Computed values

Task: estimate the rSCAN result for Ga₇AlTe₈ (gallium aluminum telluride) (No. 156).
Answer: calculated bandgap 0.59 eV

Task: estimate the r2SCAN result for TiGe3 (Cmcm).
Answer: average DOS within approximately ±0.2 eV of the Fermi level 0.341 states/eV per atom

Q: What does HSE06 give for In₄HgTe₃ (indium mercury telluride) (No. 47)?
A: The calculated bandgap is 0.00 eV.

Q: What does HSE06 give for Pt₇Ge (platinum germanide) (No. 225) (+2% uniaxial strain along [110])?
A: The calculated bandgap is 0.00 eV.

Task: estimate the PET-OMAD-S (machine-learned potential) result for Ga₄Al₃N₂As₅ (No. 160).
Answer: heat of formation -0.29 eV/atom

Task: estimate the mBEEF result for MgScS₂ (magnesium scandium sulfide) (No. 166).
Answer: average DOS within approximately ±0.2 eV of the Fermi level 0.438 states/eV per atom and ⟨vF⟩ 4.436 10⁵ m/s

Task: estimate the r2SCAN result for Ti₃VO₈ (titanium vanadium oxide) (No. 21) (-0.75% biaxial strain in the (100) plane).
Answer: average in-plane stress (tensile positive) -1.744 GPa

Q: What does RS-DDH give for Ag₃TlZrS₄ (silver thallium zirconium sulfide) (No. 215)?
A: The calculated direct gap Eg,dir is 3.735 eV.

Task: estimate the HSE12 result for HF (hydrogen fluoride) (No. 225) (at 1.5 GPa).
Answer: calculated direct gap Eg,dir 5.745 eV and median optical transition energy 11.11 eV

Q: What does PBEsol give for Ag3InAl2Se6 (I-4) (at 4 GPa)?
A: The mean atomic volume is 23.7 Å³ per atom.

Task: estimate the EAM (force field) result for intermetallic TaMo₆ (No. 69).
Answer: mean atomic volume 15.9 Å³ per atom

Q: What does EV93 give for C₆H₆O₄ (No. 4)?
A: The electron band mass is 2.97 mₑ.

Task: estimate the PBEsol result for CdGaSbSe (R3m) (remark: doubtful: the gap is so narrow that the bands may be inverted).
Answer: electron band mass 0.02 mₑ

Task: estimate the r2SCAN result for K₂SnF₆ (potassium hexafluorostannate) (No. 225).
Answer: electron band mass 0.70 mₑ

Task: estimate the PET-MAD-S 1.6 (machine-learned potential) result for LuWF6 (Fm-3m).
Answer: heat of formation -3.08 eV/atom

Q: What does SevenNet-0 (machine-learned potential) give for InGaAl2N4 (C2/m)?
A: The mean atomic volume is 9.8 Å³ per atom.

Task: estimate the r2SCAN+D3(BJ) result for C₂₈H₂₀N₂O₂S₂ (No. 14) (at 1.5 GPa).
Answer: a 5.366 Å, lattice constant b 11.08 Å, lattice constant c 16.64 Å, D_calc 1.645 g cm⁻³, mean distance to the closest neighbouring atom 1.172 Å and minimum first-shell coordination distance d_min of C 1.077 Å
In the lab, C28H20N2O2S2 (P21/c) shows a = 5.572 Å (single crystal, 123 K, single-crystal X-ray diffraction, on the paper's own axes).

Task: estimate the v2-sregTM result for intermetallic LaNi (No. 63) (+2% biaxial strain in the (001) plane).
Answer: average DOS within approximately ±0.2 eV of the Fermi level 0.911 states/eV per atom and ⟨vF⟩ 3.650 10⁵ m/s

Task: estimate the PBEsol result for FeSn (iron monostannide) (No. 191).
Answer: total magnetic moment per atom 0.85 μB per atom

Task: estimate the rev-vdW-DF2 result for MnIr₃O₈ (manganese iridium oxide) (No. 166) (+2% uniaxial strain along [11-20]).
Answer: average DOS within approximately ±0.4 eV of the Fermi level 0.698 states/eV per atom, degree of spin polarisation around EF 1.56 %, largest local spin magnetic moment μ_spin 2.856 μB, energy difference ΔE with respect to the unstrained lattice 3.515 meV per atom and tension-positive uniaxial stress 5.077 GPa

Task: estimate the PET-OMAD-S (machine-learned potential) result for GeAs₄S₇ (No. 164) (remark: doubtful: it includes the strain energy of another functional's geometry).
Answer: heat of formation -0.14 eV/atom

Task: estimate the PBEsol result for MgZn₄SSe₄ (No. 160) (-1.5% biaxial strain in the (10-10) plane).
Answer: electron band mass 0.12 mₑ

Q: What does SevenNet-0 (machine-learned potential) give for intermetallic Ru₉Al (No. 187) (remark: without LO-TO splitting)?
A: The highest Γ-point phonon frequency is 265 cm-1.

Task: estimate the MS2 result for TaW₂S₆ (tantalum tungsten sulfide) (No. 8) (remark: doubtful: it includes the strain energy of another functional's geometry).
Answer: heat of formation -0.90 eV/atom